DFT results

- Hf<sub>2</sub>CsBr<sub>9</sub> (P2/c): r2SCAN+rVV10 average volume per atom 33.0 Å^3/atom
- AlSb<sub>3</sub>O<sub>6</sub> (Cmc2<sub>1</sub>): DFT-HSE06 calculated bandgap 4.15 eV
- Pb4ZrTi3O12 (I4mm): DFT-r2SCAN elongation ratio of the Wulff shape 1, surface area fraction of the dominant form on the equilibrium crystal shape 37 %, weighted surface energy γ̄ (Wulff shape) 0.80 J m-2, formation energy at a particle size of 5 nm -2.483 eV atom⁻¹
- HfAgRbTe<sub>3</sub> (P2<sub>1</sub>/m): r2SCAN+rVV10 enthalpy of formation -0.91 eV atom⁻¹
- Au<sub>2</sub>SrS<sub>2</sub> (I4<sub>1</sub>/amd): DFT-r2SCAN volumetric mass density 7.42 g cm⁻³, formation energy ΔE<sub>cp</sub> relative to the most competing phases 2 meV atom⁻¹, cohesive energy per atom 3.96 eV atom⁻¹
- alpha-BeSO<sub>4</sub>: r2SCAN+rVV10 bulk modulus K 39 GPa
- Ti<sub>6</sub>ON (P-31c): DFT-r2SCAN volumetric mass density 4.84 g cm⁻³, formation energy ΔE<sub>cp</sub> relative to the most competing phases 17 meV atom⁻¹, cohesive energy per atom 5.77 eV atom⁻¹, electronic DOS g(E<sub>F</sub>) 0.48 per eV per atom
- Ag<sub>3</sub>Pt<sub>7</sub> (Amm2): MS2 enthalpy of formation 0.05 eV atom⁻¹
- Zn3WN4 (Pmn21): r2SCANh calculated bandgap 3.76 eV; vs lab value: band gap = 4.0 eV (powder, diffuse reflectance)
- Mn2Co3Al (P-3m1): DFT-r2SCAN maximum local magnetic moment 2.99 Bohr magnetons, volume magnetization μ<sub>0M</sub> 1.38 T, magnitude of the spin polarisation P at the Fermi energy 76 %, FM stabilisation energy against the most favourable competing order 6 meV per magnetic atom
- Cu<sub>4</sub>TeS<sub>3</sub> (P3m1), neutral sulfur vacancy (V<sub>S</sub>): DFT-r2SCAN total magnetic moment change ΔM upon vacancy formation 0.00 Bohr magnetons
- Ca<sub>2</sub>O<sub>2</sub>F<sub>2</sub> (P-3m1): DFT-HSE06 calculated bandgap 5.55 eV